DFT results

1. rhombohedral Ba2Pt3O8 [R-3m, rhombohedral]: r2SCAN volume per atom 15.6 Å^3/atom
2. tetragonal CsAlSi [P4/nmm, tetragonal]: r2SCAN+rVV10 volume per atom 28.0 Å^3/atom
3. orthorhombic Sc6Pt2Ga [Immm, orthorhombic]: r2SCAN volume per atom 21.0 Å^3/atom
4. rhombohedral Y4Ir2Zn [R-3m, rhombohedral]: r2SCAN volume per atom 23.0 Å^3/atom
5. hexagonal ordered W0.25Mo0.75Te1.5Se0.5 [P-6m2, hexagonal]: r2SCAN+rVV10 volume per atom 24.3 Å^3/atom
6. rhombohedral SrMgAg4Sn2 [R-3m, rhombohedral]: r2SCAN volume per atom 22.4 Å^3/atom
7. trigonal K2LiIrH6 [P-3m1, trigonal]: r2SCAN volume per atom 14.0 Å^3/atom
8. trigonal PbInPuBr6 [P-31c, trigonal]: r2SCAN+U volume per atom 39.2 Å^3/atom
9. C8H16Au2N8Ni [C2/m]: r2SCAN+rVV10 volume per atom 10.2 Å^3/atom; vs measured: volume = 10.92 Å³/atom (193 K, diffraction)
10. tetragonal Cr2CoPd9 [P4/mmm, tetragonal]: r2SCAN volume per atom 14.6 Å^3/atom
11. tetragonal LaCuAl3 [I4mm, tetragonal]: r2SCAN volume per atom 19.6 Å^3/atom
12. trigonal Cs3Pb2PaO6 [P-3m1, trigonal]: r2SCAN volume per atom 23.1 Å^3/atom
13. Pd4AgAu4 [I4/mmm]: r2SCAN volume per atom 16.3 Å^3/atom
14. monoclinic CsInNpSe3 [P21/m, monoclinic]: r2SCAN+rVV10 volume per atom 34.2 Å^3/atom
15. monoclinic KLiTiN2 [C2/m, monoclinic]: r2SCAN volume per atom 14.6 Å^3/atom
16. ζ′-Ag2Ga: r2SCAN volume per atom 16.8 Å^3/atom
17. Ti6FeCo5 [Cmmm]: r2SCAN volume per atom 13.3 Å^3/atom
18. Sr2AlTiS5 [Cmc21]: r2SCAN volume per atom 22.3 Å^3/atom
19. monoclinic Rb2PuI4Cl2 [C2/m, monoclinic]: r2SCAN+U volume per atom 40.8 Å^3/atom
20. orthorhombic KSCN [Pbcm, orthorhombic]: r2SCAN volume per atom 21.0 Å^3/atom; vs measured: volume = 20.93 Å³/atom (diffraction)
21. monoclinic ordered K1.5Na0.5RhO3 [C2/m, monoclinic]: r2SCAN volume per atom 13.0 Å^3/atom
22. cubic Pd7Zn [Fm-3m, cubic]: r2SCAN volume per atom 14.7 Å^3/atom
23. cubic LaMgFe4 [F-43m, cubic]: r2SCAN volume per atom 16.3 Å^3/atom
24. rhombohedral Pu2Rh3Si [R-3m, rhombohedral]: r2SCAN volume per atom 17.2 Å^3/atom